First-principles data

Within GGA-PBE, tetragonal Nb5Ge3 is found to have a density of states within about 0.4 eV of the Fermi level of 0.447 states/eV per atom.

Experiment gives unstrained NaInS2 (R-3m) a volume of 20.76 Å³/atom (diffraction). Within GGA-PBEsol, NaInS2 (R-3m) (+2% biaxial strain in the (0001) plane) is found to have a volume of 21 Å³/atom.

Within GGA-PBE, orthorhombic SrSnO3 (strontium tin oxide) (Imma, no. 74) (-0.75% (001) biaxial strain) is found to have an energy relative to the unstrained cell of 1.371 meV/atom and a mean in-plane stress, positive in tension of -1.994 GPa.

Within SevenNet-l3i5 (machine-learned potential), orthorhombic TiHf2NbO8 (titanium hafnium niobium oxide) (Cmm2, no. 35) (shear strain of +1.5% between the [001] and [100] directions) is found to have an energy relative to the unstrained cell of 0.610 meV/atom and a shear stress of 1.068 GPa.

trigonal CdHgS2 (cadmium mercury sulfide) (P3m1, no. 156) (+0.75% (0001) biaxial strain) was studied in GGA-PBEsol (remark: without LO-TO splitting), where its highest zone-center phonon equals 287 cm-1.

Within r2SCAN+D3(BJ), BiSbS3 (Immm) (at 2 GPa) is found to have a lattice constant a of 4.349 Å, a lattice constant b of 5.117 Å, a lattice constant c of 21.06 Å, a density of 6.052 g/cm³, a mean distance to the nearest neighbour of 2.637 Å and a shortest distance from S to its first shell of neighbours of 2.558 Å.

AlGeSiO6 (P2) was studied in DFT-LDA, where its computed band gap equals 0.0 eV.

Within GGA-PBEsol, ReMoO6 (P4212) (-1% biaxial strain in the (100) plane) is found to have a density of states within about 0.4 eV of the Fermi level of 0.155 states/eV per atom, an energy relative to the unstrained cell of 2.589 meV/atom and a mean in-plane stress, positive in tension of -2.934 GPa.

orthorhombic ZrNiGe2 (zirconium nickel germanide) (Pmn21, no. 31) (-2% (010) biaxial strain) was studied in GGA-PBEsol, where its lattice constant a equals 3.827 Å, its lattice constant b equals 6.092 Å, its lattice constant c equals 5.320 Å, its density equals 7.904 g/cm³, its mean distance to the nearest neighbour equals 2.452 Å and its shortest distance from Zr to its first shell of neighbours equals 2.650 Å.

RbLaCuO3 (Imm2) (at 4 GPa) was studied in MACE-MPA-0 (machine-learned potential), where its volume equals 15 Å³/atom.

Within DFT-LDA, Cd6SSe5 (P3m1) is found to have a computed band gap of 0.6 eV.

orthorhombic HfTiO4 (hafnium titanium oxide) (Pmn21, no. 31) was studied in revPBE, where its computed smallest direct gap equals 2.140 eV.